At the HSE06+D3 level, Na$_3$WO$_4$Cl in #129 shows a length of lattice vector a of 7.386 Å and a cell parameter along the c axis of 5.248 Å. As measured, it has a = 7.518, c = 5.36 Å (293 K, diffraction).
According to revPBE, scheelite-type ZrGeO$_4$ has a length of lattice vector a of 4.933 Å and a cell parameter along the c axis of 10.791 Å. In the lab, it shows a = 4.871, c = 10.57 Å (scheelite).